Calculated properties

Formula; Space group; Case; measured; Theory; Result
Cs8Li4Ga3AlAs8; C2; -; -; HSE06+D3; enthalpy of formation -0.72 eV atom⁻¹
trigonal ScGeO3; P-31m; -; -; r²SCAN; enthalpy of formation -2.68 eV atom⁻¹
cubic Na2Sr2(O2)3; I213; -; -; r²SCAN; V/N 13.3 Å³ per atom
tetragonal ScHfAsP; P4/nmm; -; -; r2SCAN+rVV10; bulk modulus 121 GPa
orthorhombic MnAl2B; Cmcm; -; -; r²SCAN; enthalpy of formation -0.21 eV atom⁻¹
tetragonal BaHfN2; P4/nmm; -; -; PBEsol; net spin moment 0.00 μ_B/atom
SrAg2V4O12; P4/nbm; -; -; r²SCAN; net spin moment 0.00 μ_B/atom
orthorhombic LaYAl2O6; Pmn21; (010) slab; -; r²SCAN; valence band maximum below the vacuum level 6.01 eV
monoclinic Na2AgZn2TaO6; C2/m; (10-1) slab; -; r²SCAN; surface formation energy 0.72 J/m²
Hf2Bi2N; R-3m; (0001) surface; -; vdW-DF-cx; surface formation energy 0.21 J/m²
cubic BaCo2F6; Fm-3m; -; -; HSE06; "max. atomic moment 2.64 Bohr magnetons; saturation magnetization 0.00 T"
hexagonal RbNbTe2; P63/mmc; -; -; r2SCAN+rVV10; V/N 29.2 Å³ per atom
monoclinic Ba3Sn(PF6)8; Cm; (010) slab; -; r2SCAN+rVV10; surface formation energy 0.21 J/m²
Tm2CuAl; P4/mmm; -; -; r²SCAN; enthalpy of formation -0.37 eV atom⁻¹
YAlO3; Pnma; -; YAlO3 (P63/mmc): volume = 12.34 Å³/atom (diffraction); r²SCAN; V/N 10.2 Å³ per atom
Sr6Cd2As2S5; R-3m; -; -; r²SCAN; "shear elastic modulus 34 GPa; modulus of elasticity 83 GPa"